At the r²SCAN level, Mn₃Co₁₃Be₂Si₂ [P4/mmm] shows a magnetic moment of 1.53 μB/atom.
According to r²SCAN, Sr₂FeZn₃As₄ [P3m1] has a largest atomic moment of 3.18 μB, a magnetisation of 0.00 T, a size of the spin polarisation at Fermi level of 0.0 % and a lead of parallel spins over the best other order of -137 meV per magnetic atom.
According to r²SCAN+U, Fe₂Sc₃F₁₅ [P4/mmm] has a formation energy of -3.60 eV/atom.
According to r²SCAN+U, CrVO3 [P21/m] has a density of 5.05 g/cm³ and an energy above competing phases of 172 meV/atom.
At the r²SCAN level, B2 NiAl [Pm-3m] shows a bulk modulus of 178 GPa. In the lab, it shows a bulk modulus of 166 GPa.
According to PBE force theorem, La₂Co₁₅Br₂ [P3̄] (transition: Curie) has a Curie-Weiss temperature by the force theorem of 1411 K and a magnon bandwidth by the force theorem of 667 meV.
At the r²SCAN level, Be₂CoS₃ [I4̄m2] shows a volume of 15.6 Å³/atom.
According to r²SCAN+U, Fe₂TeO₆ [P4₂/mnm] has a theoretical band gap of 2.25 eV.
At the r²SCAN level, BaAl2O4 [P6322] shows a strain at the best simple match to Si(001) of 14.0 %.
According to r²SCAN, Cs₃Co₅Fe₂Se₁₀ [I4̄m2] has a strain at the best match to Fe(001) that keeps its symmetry of 2.7 %, a smallest cell that fits Fe(001) within 2% of 140 Å² and a strain at the best simple match to Fe(001) of 2.7 %.
At the r²SCAN level, Zn₂NiCo₂Se₅ [C222₁] shows a largest atomic moment of 2.28 μB and a magnetisation of 0.00 T.
At the r²SCAN level, NdZnPO [R3̄m] shows a formation energy of -2.04 eV/atom.
According to r²SCAN+U, LiNbO3-type FeGaO₃ has a magnetic moment of 0.00 μB/atom. In experiments on FeGaO3 (orthorhombic Pc2_1n, Pna21), the saturation moment per atom is 0.09 μB (ceramic, 5 K, vibrating sample magnetometry).
According to r²SCAN, YZnAsO [P6₃mc] has a formation energy of -1.93 eV/atom.
According to r²SCAN+U, FeF₃ [P3̄1c] has a formation energy of -2.63 eV/atom. In the lab, FeF3 (R-3c) shows a formation enthalpy of -1045 kJ/mol (298 K).
At the r²SCAN level, NdCr₂AsO [I4₁/amd] shows a formation energy of -1.50 eV/atom.
According to r²SCAN, Mn2CoGe2 [I4/mmm] has a formation energy of 0.02 eV/atom.
According to HSE06, KBa2SbO [P4/mmm] has a theoretical least direct gap of 0.83 eV.
At the r²SCAN level, BaLaFe₂O₆ [Fm3̄m] shows a formation energy of -2.47 eV/atom.
At the r²SCAN level, Mn₂BeAl [Fm3̄m] shows a volume of 11.4 Å³/atom.
According to r²SCAN, Mn2NiSn [F-43m] has a volume of 14.8 Å³/atom.
According to r²SCAN, RaFe2As2 [I4/mmm] has a density of 7.20 g/cm³, an energy above competing phases of -84 meV/atom, a cohesive energy of 3.93 eV/atom and a states at Fermi level of 0.05 per eV per atom.
According to r²SCAN, zincblende MnSe has a magnetic moment of 0.00 μB/atom.
At the r²SCAN level, ordered MnAs₀.₅P₀.₅ [R3m] shows a density of 4.26 g/cm³, an energy above competing phases of 308 meV/atom, a cohesive energy of 3.37 eV/atom and a states at Fermi level of 0.45 per eV per atom.